DFT results

MACE-MPA-0 (machine-learned potential) run on In2GaAlSe6 (space group Cm) finished: isotropic shear modulus μ (Hill approximation) = 17.17 GPa, aggregate Young's modulus Y (VRH) = 45.80 GPa, Poisson's ratio (Voigt–Reuss–Hill average) = 0.334, polycrystalline longitudinal elastic wave velocity v_l = 3.627 km s⁻¹, polycrystalline shear wave velocity = 1.813 km s⁻¹, Θ_D (elastic) = 205.9 K
r2SCAN run on silicon carbide (SiC) (space group P6_3/mmc) finished: atomic volume = 8 Å3/atom; vs observed: SiC (R3m): volume = 10.36 Å³/atom (diffraction)
r2SCAN+rVV10 run on indium monotelluride (InTe) (space group P6_3/mmc), +1.5% strain applied along the [11-20] axis (remark: without LO-TO splitting) finished: highest optical phonon frequency at Γ = 205 cm⁻¹
PBEsol run on Pb2HfTiO6 (space group P4mm) (remark: doubtful) finished: c = 8.250 Å, mean bond length between the Hf site and its 5 nearest neighbours = 2.021 Å
PBE run on CrB-type calcium monosilicide (space group Cmcm), -3% strain applied along the [010] axis finished: maximum distance from Ca to its first-shell neighbors = 3.924 Å, average lateral strain = 0.699 %
rigid-ion Morse (force field) run on GeSiO4 (space group I41md), -1% biaxial strain in the (001) plane finished: energy difference ΔE with respect to the unstrained lattice = 2.598 meV atom⁻¹, ⟨σ_∥⟩ (tension positive) = -4.770 GPa
AM05 run on Be12Pt (space group I4/mmm), +1.5% strain applied along the [001] axis finished: atomic volume = 8 Å3/atom
r2SCAN run on manganese orthotellurate (Mn3TeO6) (space group R-3), ε_biax = -2.25% in the (11-20) plane (remark: not the ground state) finished: c = 10.43 Å, ρ = 5.459 g cm⁻³, mean nearest-neighbor separation = 1.968 Å, shortest Mn–neighbor distance in the first coordination shell = 2.056 Å, maximum distance from Mn to its first-shell neighbors = 2.375 Å, out-of-plane strain normal to (11-20) = 2.202 %; vs observed: unstrained Mn3TeO6 (Mg3TeO6 type, R-3): density = 5.31 g/cm³ (X-ray density); unstrained Mn3TeO6 (R-3): a = 8.867, c = 10.673 Å (293 K, diffraction)
rev-vdW-DF2 run on IrCo7 (space group Fmmm) finished: magnetic moment per atom = 1.4 μB/atom
MACE-MPA-0+D3(BJ) (machine-learned potential) run on LuGa2AlS6 (space group R3) finished: atomic volume = 19 Å3/atom
MACE-MPA-0 (machine-learned potential) run on PtCoGeSi (space group Pmc2_1) (remark: without LO-TO splitting) finished: highest optical phonon frequency at Γ = 362 cm⁻¹
SevenNet-0 (machine-learned potential) run on MgCdZn2O4 (space group R3m) finished: elastic constant C44 = 24.21 GPa
PBE0@PBE run on reidite (zirconium silicate), ε_biax = -2% in the (100) plane finished: calculated minimum direct band gap = 7.208 eV
GW (G0W0@PBE) run on rock-salt scandium nitride finished: calculated energy band gap = 0.7 eV; vs observed: band gap = 0.9 eV
MACE-MPA-0 (machine-learned potential) run on MgZrS3 (space group P1) (remark: without LO-TO splitting) finished: highest optical phonon frequency at Γ = 397 cm⁻¹
PBEsol run on ordered RuGe0.75Si0.25 (space group R3) finished: elastic constant C44 = 79.40 GPa, Poisson's ratio (Voigt–Reuss–Hill average) = 0.302, polycrystalline longitudinal elastic wave velocity v_l = 5.808 km s⁻¹, polycrystalline shear wave velocity = 3.095 km s⁻¹, Θ_D (elastic) = 429.2 K